First-principles data

Ni$_2$FeO$_4$ [C2/m]
functional: r2SCAN+U
crystal density: 5.48 g cm⁻³
formation energy ΔE$_{cp}$ relative to the most competing phases: 93 meV/atom
electronic DOS g(E$_F$): 0.34 per eV per atom

NaRh$_4$As$_2$Te [P4/mmm]
functional: r²SCAN
K$_0$: 114 GPa

Ti$_3$P [Pnma]
functional: r²SCAN
formation energy: -0.9 eV per atom

HgTi$_2$OTe$_2$ [P4/mmm]
functional: r²SCAN
mean atomic volume: 25 Å³/atom

ScTi$_3$H$_6$ [R$\bar{3}$m]
functional: GGA-PBE
crystal density: 3.63 g cm⁻³
formation energy ΔE$_{cp}$ relative to the most competing phases: 30 meV/atom
E$_{coh}$: 3.83 eV per atom
electronic DOS g(E$_F$): 0.57 per eV per atom

InTeI [P3m1]
functional: r2SCAN+rVV10
formation energy: -0.5 eV per atom

RbNaO [R$\bar{3}$m]
functional: vdW-DF3-opt2
mean atomic volume: 21 Å³/atom

Sr$_2$FeO$_3$Cl [P4/nmm]
functional: r2SCAN+U+rVV10
mean atomic volume: 16 Å³/atom
lab value: volume 15.72 Å³/atom (diffraction)

silver tantalate [R$\bar{3}$c]
functional: r2SCANh
mean atomic volume: 12 Å³/atom
lab value: AgTaO3 (R3c): volume 12.10 Å³/atom (diffraction)

LiNi3B [Pm-3m]
functional: r²SCAN
crystal density: 6.00 g cm⁻³
E$_{coh}$: 4.45 eV per atom
electronic DOS g(E$_F$): 0.10 per eV per atom

Na$_3$Cr$_4$O$_8$ [R$\bar{3}$m]
functional: r²SCAN
remark: the magnetic order is undecided
magnetic moment: 0.3 μB/atom

PbPdF8 [P-1]
functional: r²SCAN
mean atomic volume: 13 Å³/atom

LiGe [P4$_2$/mmc]
functional: r²SCAN
mean atomic volume: 16 Å³/atom
lab value: LiGe (I41/a): volume 17.23 Å³/atom (293 K, diffraction)

Er$_3$Pd$_7$P$_4$ [C2/m]
functional: r²SCAN
K$_0$: 148 GPa

CrB$_2$O$_4$ [P2$_1$/c]
functional: r²SCAN
magnetic moment: 0.0 μB/atom

Al(CN$_2$)(NH$_2$) [Ima2]
functional: GGA-PBE
formation energy: -0.5 eV per atom

CeNb$_5$O$_{14}$ [P2$_1$/m]
functional: r²SCAN
magnetic moment: 0.0 μB/atom

EuSbSiO$_6$ [P312]
functional: the Hubbard-I limit (on PBEsol, with multiplets scaled to measurement)
energy to transfer an electron from the filled bands into the 4f shell: 3.2 eV
mean lanthanide oxidation state in the Hubbard-I limit: 3

CsFeO$_2$ [I$\bar{4}$2d]
functional: r2SCAN linear response, Monte Carlo
T_N (linear response): 1056 K

CdMnS$_2$ [R3m]
functional: r2SCAN+rVV10
crystal density: 4.16 g cm⁻³
formation energy ΔE$_{cp}$ relative to the most competing phases: 21 meV/atom
E$_{coh}$: 3.66 eV per atom

Cs$_2$Ti$_3$Fe$_3$Sb$_{10}$ [P6/mmm]
functional: the learned potential PET-OMATPES, at its own relaxed structure and not DFT's
volume after relaxation with a machine-learning potential only: 29.08 Å³/atom
E$_{form}$ (relaxed and evaluated with an ML potential): -0.289 eV per atom
MLIP E$_{hull}$ (MLIP-relaxed structure): 73 meV/atom

TlCl3 [C2/m]
functional: DD-RSH-CAM with spin-orbit coupling
calculated DD-RSH-CAM minimum direct gap minus fundamental gap: 0.11 eV

rock-salt MgS [Fm-3m]
functional: evGW0 from r2SCAN
E$_g$^dir (evGW₀): 5.93 eV

Li2SiTeO6 [P-31c]
functional: r2SCAN+rVV10
modulus of rigidity: 60 GPa
Young's modulus: 153 GPa

CsGaSnTe$_4$ [I$\bar{4}$]
functional: r2SCAN+rVV10
crystal density: 4.66 g cm⁻³
formation energy ΔE$_{cp}$ relative to the most competing phases: 94 meV/atom
E$_{coh}$: 2.97 eV per atom

CsAgF$_6$ [R$\bar{3}$]
functional: r²SCAN
calculated band gap: 2.2 eV

Cu$_2$IrO$_3$ [C2/m], compare: mixture
functional: RPBE
RPBE equilibrium volume: 12.58 Å³/atom
RPBE formation energy: -0.367 eV per atom
maximum local magnetic moment (RPBE): 0.60 μB

iron(II) molybdate [F$\bar{4}$3m]
functional: r²SCAN
mean atomic volume: 25 Å³/atom

CaW2B2 [I4/mmm]
functional: GGA-PBE
crystal density: 8.80 g cm⁻³
E$_{coh}$: 6.15 eV per atom
electronic DOS g(E$_F$): 0.37 per eV per atom

Ca$_2$Zn$_2$SiN$_4$ [C2/m]
functional: r²SCAN
magnetic moment: 0.0 μB/atom

Rb2HfF6 [Fm-3m]
functional: r2SCAN+rVV10
magnetic moment: 0.0 μB/atom

MnFeCo [Pnma]
functional: r²SCAN
magnetic moment: 2.7 μB/atom